Task: estimate the r²SCAN result for ordered KMgAs0.5Sb0.5 (space group #99).
Answer: C44 12.89 GPa, Voigt-Reuss-Hill Poisson ratio ν_VRH 0.229, longitudinal wave velocity of the polycrystalline aggregate 4.089 km/s, transverse sound velocity v_t of the polycrystalline aggregate 2.424 km/s and Debye characteristic temperature from elastic data 259.2 K

Q: What does rVV10 give for a neutral missing vanadium atom in WV3Zr2 (space group #166) (supercell of 24 atoms)?
A: The density of states within about 0.4 eV of the Fermi energy is 1.383 states/eV per atom.

Q: What does PET-OMat-S (machine-learned potential) give for a neutral As-on-P antisite (site 2 of 3) in Al6P3As2Sb (space group Cm) (72-atom cell, from the pure elements)?
A: The defect formation energy is 0.2 eV.

Task: estimate the HSE06 result for LaCu5 (space group F-43m).
Answer: density of states within about 0.4 eV of the Fermi energy 0.370 states/eV per atom

Task: estimate the r²SCAN result for chalcopyrite AlCuSe2.
Answer: unit-cell edge length a 5.593 Å and c 11.04 Å
When AlCuSe2 (I-42d) is measured, a = 5.617, c = 10.92 Å (chalcopyrite, 298 K).

Q: What does LDA give for a (100) film of K2NaScF6 (about 12 Å thick, with Cl for the outermost F)?
A: The E_vac − E_CBM is 3.6 eV.

Q: What does HSE06 give for Y2CaSe4(110) surface (space group #74) (14.5 Å thick film)?
A: The γ_surf is 0.4 J m-2.

Q: What does PET-MAD-S 1.6 (machine-learned potential) give for the (110) surface of Ba4MgIn (space group P4/mmm) (12.0 Å film)?
A: The γ_surf is 0.4 J m-2.

Q: What does PET-OMat-S (machine-learned potential) give for DyVO4 (space group I41/a)?
A: The average volume per atom is 12 Å3/atom.
In experiments on DyVO4 (I41/amd), the volume is 13.42 Å³/atom (diffraction).

Q: What does r²SCAN+SOC give for a neutral missing Se atom (site 6 of 7) in MoTa4S3Se7 (space group #160) (45-atom cell, μ_i = μ_i(pure element)) (remark: doubtful: it includes the strain energy of another functional's geometry)?
A: The defect formation energy is 2.6 eV.

Q: What does r²SCAN give for Ca2Pd6Si (space group R-3m)?
A: The bulk modulus K is 118 GPa.

Task: estimate the BEEF-vdW result for PtU(001) surface (space group #63) (6.0 Å thick film).
Answer: calculated E_g 0.0 eV
Measurements on bulk PtU (phase not stated) find a band gap of 0 eV (a metal, no gap).

Task: estimate the HSE12 result for PbTe3(100) surface (space group #129) (8.9 Å thick film) (remark: doubtful).
Answer: density of states within about 0.2 eV of the Fermi energy 0.261 states/eV per atom

Q: What does LDA give for MgGe2O3 (space group #12)?
A: The directionally averaged hole effective mass (harmonic mean) is 1.477 m_0.

Q: What does HSE06 give for SnZr4PN2 (space group #187)?
A: The calculated E_g is 0.0 eV.

Task: estimate the r²SCAN+rVV10 result for the (110) surface of Hg2SSe (space group I-42d) (10.6 Å film).
Answer: calculated minimum direct energy gap 0.638 eV

Task: estimate the r²SCANh result for CuLaSe2 (space group #14).
Answer: calculated widest band gap in the vicinity of the Fermi level 1.768 eV and calculated occupied-unoccupied gap 1.768 eV

Q: What does BEEF-vdW give for Mo3TaTi(100) surface (space group #42) (9.5 Å thick film)?
A: The workfunction is 4.0 eV.

Q: What does HSE06 give for Zr3SnO8 (space group Immm)?
A: The directionally averaged hole effective mass (harmonic mean) is 1.790 m_0 and the alloy formation enthalpy from the P42/mnm parent compounds SnO2 and ZrO2 is 18.63 meV atom⁻¹.

Q: What does r²SCAN give for Co substituting for Pt (next to 5 Pt, 8 Sc and 1 Zn) in ZnPt4Sc5 (space group #123) (1 of 16 replaced)?
A: The ΔE_sub is 1.8 eV.

Task: estimate the SevenNet-l3i5 (machine-learned potential) result for AuNb5 (space group #65).
Answer: average volume per atom 18 Å3/atom

Q: What does HSE06+D3 give for ordered GaTe0.5S0.5 (space group #12)?
A: The calculated minimum direct energy gap is 1.482 eV and the directionally averaged hole effective mass (harmonic mean) is 0.363 m_0.

Q: What does HSE06 give for Si substituting for Al (next to 2 As and 2 P) in Al4Ga3P2As5 (space group #119) (1 of 8 replaced)?
A: The calculated widest band gap in the vicinity of the Fermi level is 1.595 eV and the calculated occupied-unoccupied gap is 0.000 eV.

Q: What does WC give for Ba3As2Bi (space group P-62m) (remark: doubtful: the gap is so narrow that the bands may be crossed or inverted)?
A: The calculated E_g is 0.0 eV.